We ran rev-vdW-DF2 on MoTiSe2Te2 in P3m1 and found that its density of states within about 0.2 eV of the Fermi level is 0.389 states/eV per atom. We ran LDA on SmNaS2 in No. 166 and found that its density of states within about 0.2 eV of the Fermi level is 2.269 states/eV per atom, its mean Fermi velocity is 0.626 10⁵ m/s, its spin polarisation near the Fermi level is 100 % and its largest spin moment on one atom is 5.157 μB. We ran AM05 on L10-ordered iron palladium (pressurized to 1.5 GPa) and found that its density of states within about 0.2 eV of the Fermi level is 0.640 states/eV per atom, its mean Fermi velocity is 4.871 10⁵ m/s, its spin polarisation near the Fermi level is -57.34 %, its largest spin moment on one atom is 2.858 μB and its enthalpy relative to the CsCl type structure is -144.9 meV/atom. As measured, FePd (P4/mmm) at ambient pressure has an ordered moment of 3.01 μB (for Fe, extrapolated from room temperature to 0 K, by neutron diffraction). When V6GeSi in No. 200 is calculated with r²SCAN+rVV10, the density of states within about 0.2 eV of the Fermi level is 1.347 states/eV per atom. When KSbO2S in No. 99 (sheared by +6.75% between the [001] and [110] axes) is calculated with GGA-PBE (remark: doubtful), the density of states within about 0.2 eV of the Fermi level is 0.298 states/eV per atom. We ran LDA on CoRhAl2 in P4/mmm (on the lattice of RuRhAl2) and found that its density of states within about 0.2 eV of the Fermi level is 0.401 states/eV per atom, its mean Fermi velocity is 3.607 10⁵ m/s and its largest spin moment on one atom is 0.000 μB. When LuNi2B2C (lutetium nickel borocarbide) in No. 139 (pressurized to 6 GPa) is calculated with GGA-PBEsol, the density of states within about 0.2 eV of the Fermi level is 0.479 states/eV per atom. We ran r²SCAN+rVV10 on VBiSe4 in No. 8 and found that its density of states within about 0.2 eV of the Fermi level is 0.493 states/eV per atom, its spin polarisation near the Fermi level is 8.71 % and its largest spin moment on one atom is 1.043 μB. When Ba2AsNbO6 in No. 123 is calculated with RPBE, the density of states within about 0.2 eV of the Fermi level is 0.062 states/eV per atom. We ran GGA-PBE on Ga5CoHf in No. 123 ((001)-plane biaxial strain: +1%) and found that its density of states within about 0.2 eV of the Fermi level is 0.382 states/eV per atom, its energy relative to the unstrained cell is 1.842 meV/atom and its mean in-plane stress, positive in tension is 1.849 GPa. We ran rev-vdW-DF2 on ZrSi4C3Ge2 in No. 160 and found that its density of states within about 0.2 eV of the Fermi level is 0.283 states/eV per atom. When cubic chromium mononitride is calculated with r²SCAN+rVV10 (remark: not the ground state), the density of states within about 0.2 eV of the Fermi level is 0.487 states/eV per atom, the mean Fermi velocity is 2.158 10⁵ m/s, the spin polarisation near the Fermi level is 83.49 % and the largest spin moment on one atom is 2.477 μB. Experimentally, CrN (Fm-3m) has an ordered moment of 2.4 μB (for Cr, in the orthorhombic phase below the Néel point, by neutron diffraction). We ran GGA-PBEsol on In3RbC5 in No. 38 (remark: doubtful) and found that its density of states within about 0.2 eV of the Fermi level is 0.290 states/eV per atom. When IrRu in No. 187 ((10-10)-plane biaxial strain: -1%) is calculated with GGA-PBEsol, the density of states within about 0.2 eV of the Fermi level is 0.832 states/eV per atom, the mean Fermi velocity is 5.746 10⁵ m/s, the energy relative to the unstrained cell is 6.955 meV/atom and the mean in-plane stress, positive in tension is -8.166 GPa. When Nb2TaSrO6 in No. 38 (ε_[001] = +1.6%, uniaxial) is calculated with LDA, the density of states within about 0.2 eV of the Fermi level is 0.308 states/eV per atom, the energy relative to the unstrained cell is 2.602 meV/atom and the uniaxial stress, positive in tension is 4.507 GPa. We ran r²SCAN on BaSrTi2Se6 in P4/mmm (at 8 GPa) (remark: doubtful) and found that its density of states within about 0.2 eV of the Fermi level is 0.253 states/eV per atom. We ran PBE+D3(BJ) on ZrTe2 in P-3m1 (+0.75% biaxial strain in the (0001) plane) and found that its density of states within about 0.2 eV of the Fermi level is 0.329 states/eV per atom, its mean Fermi velocity is 5.142 10⁵ m/s, its energy relative to the unstrained cell is 0.866 meV/atom and its mean in-plane stress, positive in tension is 0.624 GPa. We ran GGA-PBEsol on WHfCN in No. 160 and found that its density of states within about 0.2 eV of the Fermi level is 0.313 states/eV per atom and its mean Fermi velocity is 6.425 10⁵ m/s. We ran LDA on WCdMg2Te6 in No. 225 and found that its density of states within about 0.2 eV of the Fermi level is 1.012 states/eV per atom. We ran revPBE on Bi4Au2YLa in No. 99 (under uniaxial strain of +2% in the [100] direction, other dimensions fixed) and found that its density of states within about 0.2 eV of the Fermi level is 0.406 states/eV per atom. We ran GGA-PBEsol on SnCuAg2 in No. 11 and found that its density of states within about 0.2 eV of the Fermi level is 0.249 states/eV per atom. When AlAuLu2Se5 in No. 156 is calculated with LAK, the density of states within about 0.2 eV of the Fermi level is 0.120 states/eV per atom. When Ni2PdCuSn4 in P2/m is calculated with GGA-PBE, the density of states within about 0.2 eV of the Fermi level is 0.455 states/eV per atom. When PdAgAuIn in P3m1 is calculated with r²SCAN, the density of states within about 0.2 eV of the Fermi level is 0.323 states/eV per atom and the mean Fermi velocity is 9.355 10⁵ m/s. When TaScLa2 in No. 25 (fixed La2ScV cell) is calculated with GGA-PBE, the density of states within about 0.2 eV of the Fermi level is 1.448 states/eV per atom and the mean Fermi velocity is 2.303 10⁵ m/s. We ran r²SCAN on Cd2Mg in No. 227 and found that its density of states within about 0.2 eV of the Fermi level is 0.259 states/eV per atom. When Co2Ni2SiGe3 in Pm (+0.8% biaxial strain in the (001) plane) is calculated with r²SCAN, the density of states within about 0.2 eV of the Fermi level is 0.330 states/eV per atom. When GaBi (gallium bismide) in No. 221 is calculated with r²SCAN+SOC, the density of states within about 0.2 eV of the Fermi level is 0.569 states/eV per atom. We ran r²SCAN+rVV10 on Sn3C in No. 156 and found that its density of states within about 0.2 eV of the Fermi level is 0.434 states/eV per atom and its mean Fermi velocity is 6.611 10⁵ m/s. We ran revTPSS on Nb2Ta2CN3 in No. 123 (pressurized to 4 GPa) and found that its density of states within about 0.2 eV of the Fermi level is 0.459 states/eV per atom. We ran GGA-PBE on NiPdCoFe in No. 47 (ε_[010] = -1.5%, uniaxial) and found that its density of states within about 0.2 eV of the Fermi level is 0.715 states/eV per atom, its spin polarisation near the Fermi level is -60.16 %, its largest spin moment on one atom is 2.923 μB, its energy relative to the unstrained cell is 1.069 meV/atom and its uniaxial stress, positive in tension is -1.796 GPa. We ran GGA-PBE on CuNiCo in No. 107 and found that its density of states within about 0.2 eV of the Fermi level is 0.845 states/eV per atom, its mean Fermi velocity is 3.311 10⁵ m/s, its spin polarisation near the Fermi level is -64.12 % and its largest spin moment on one atom is 1.669 μB.